r2SCANh predicts that ThLiNSe (R-3m, no. 166) has a calculated least direct gap of 2.74 eV, a calculated band gap with spin-orbit coupling of 2.45 eV, a density of 7.23 g/cm³ and an energy above competing phases of 9 meV/atom.
DFT (r2SCAN) predicts that delafossite CuPrO2 has a volume of 17.6 Å³/atom. In experiments on it, the volume is 17.34 Å³/atom (diffraction).
DFT (r2SCAN) predicts that Zr2ThBa3O9 (P321, no. 150) has a magnetic moment of 0.00 μB/atom.
r2SCAN+rVV10 predicts that vacancy-ordered double perovskite cesium hexabromozirconate has a density of 4.43 g/cm³, an energy above competing phases of -99 meV/atom and a cohesive energy of 3.75 eV/atom.
DFT (r2SCAN) gives Mo6LuAsS7 (P1, no. 1) a volume of 20.0 Å³/atom.
DFT (r2SCAN) predicts that Ga2NiZr (Cmcm, no. 63) has a volume of 15.3 Å³/atom.
DFT (PBE) predicts that NpRaO3 (Imma, no. 74) has a density of 9.63 g/cm³, a cohesive energy of 6.08 eV/atom and a states at Fermi level of 1.05 per eV per atom.
r2SCAN+U predicts that Mn2CaSrO6 (P312, no. 149) has a volume of 13.4 Å³/atom.